Calculated properties

| formula | symmetry | system | functional | result | experiment |
|---|---|---|---|---|---|
| ZrPbO₃ | P4mm, tetragonal | - | LDA | computed direct band gap 2.501 eV | - |
| AgLaSrSe₃ | C2/m, monoclinic | (010) biaxial strain, ε∥ = +1.5%, ε⊥ = 0 | HSEsol | computed direct band gap 1.730 eV | - |
| wolframite-type WMgO₄ | - | [010] axis strained by -1.5%, remaining dimensions unchanged | RS-DDH | computed direct band gap 5.622 eV | WMgO4 (P2/c): optical gap 4.17 eV (at an unstated temperature, by ultraviolet–visible spectroscopy, on a sample made by solid-state reaction) |
| C9H6FNO3Se | P-1 | - | HSE06+D3 | computed direct band gap 4.007 eV | - |
| La₂As₄O₈BrCl | I4/mmm, tetragonal | cell parameters taken from La₂Sb₄O₈BrCl | PBEsol | computed direct band gap 0.634 eV | - |
| MgAl2O4 spinel | Fd-3m | -0.75% uniaxial strain along [111] | DSH | computed direct band gap 9.043 eV; median optical transition energy 16.91 eV | - |
| W2Mo2SeTe7 | Cm | +2% biaxial strain in the (100) plane | HSE06 | computed direct band gap 1.070 eV | - |
| GaInSSe | R3m, rhombohedral | ε_biax = +1.6% in the (0001) plane | r²SCAN+rVV10 | computed direct band gap 0.826 eV | - |
| wurtzite ZnTe | - | ε_biax = -1.5% in the (11-20) plane | HSE06 | computed direct band gap 2.250 eV; harmonic mean of the directional hole effective masses 0.317 m_0; strain energy 3.733 meV/atom; avg. in-plane stress (+ = tension) -1.387 GPa | ZnTe (P63mc): band gap 2.3 eV (nanostructure, micro-photoluminescence of single nanowires at room temperature); unstrained ZnTe (phase not stated): hole mass 0.6 m_e (300 K, zincblende and wurtzite not distinguished) |
| Hg₂Cd₅Se₂Te₅ | R3m, rhombohedral | - | AK13 | computed direct band gap 0.425 eV | - |
| α-Na₂CO₃ | - | ε_biax = -1% in the (0001) plane | M06-SX | computed direct band gap 5.270 eV | - |
| Ga4Al2PSb5 | R3 | -1.5% biaxial strain in the (10-10) plane | r2SCAN | computed direct band gap 0.261 eV | - |
| C6FCl2N3O6 | C2 | at 1.5 GPa | CAM-B3LYP | computed direct band gap 6.671 eV | - |
| CSe | Pnma | - | LDA | computed direct band gap 2.768 eV | - |
| CuInTe2 | Pmn21 | - | HISS | computed direct band gap 0.757 eV | CuInTe2 (chalcopyrite, I-42d): band gap 0.94 eV (single crystal, 1.1e+17 carriers per cm³, 300 K, p-type, as-grown with slight In excess, optical absorption) |
| Ag₆SbNbS₈ | P-4m2, tetragonal | - | HSE06 | computed direct band gap 2.751 eV | - |